formula	space group	case	method	volume per atom [Å^3/atom]	expt.
rutile GeO<sub>2</sub>	-	-2% uniaxial strain along [100]	MACE-MPA-0 (machine-learned potential)	10	unstrained GeO2 (P42/mnm): volume = 9.21 Å³/atom (diffraction)
Ge3Si3N8	C2	+0.5% uniaxial strain along [100]	GGA-PBE	11	-
Mn<sub>3</sub>CrO<sub>8</sub>	C2/m	+0.8% uniaxial strain along [001]	GGA-PBE	9	-
NbWAs2P2	Cm	-	PET-OMat-S (machine-learned potential)	17	-